[DFT (PBE)] alpha-zinc thioaluminate, -0.8% uniaxial strain along [110]: calculated band gap = 2.41 eV; vs observed: unstrained ZnAl2S4 (Fd-3m): band gap 3.5 eV (single crystal, 300 K, optical absorption edge)
[DFT (PBE)] niobium tungsten ruthenium oxide (NbWRu₂O₈) in P2/m, monoclinic, -0.8% biaxial strain in the (100) plane: lattice constant a = 4.880 Å, lattice constant b = 2.891 Å, lattice constant c = 9.561 Å, density = 7.472 g/cm³, mean distance to the nearest neighbour = 1.990 Å, shortest distance from Nb to its first shell of neighbours = 2.002 Å
[PET-OMat-S (machine-learned potential)] cobalt palladium germanide (CoPd₃Ge₂) in Amm2, orthorhombic: volume = 15.1 Å³/atom
[PBE+D3(BJ)] Sn2SSe3 in P-3m1, +1.5% biaxial strain in the (0001) plane: energy relative to the unstrained cell = 3.930 meV/atom, mean in-plane stress, positive in tension = 1.666 GPa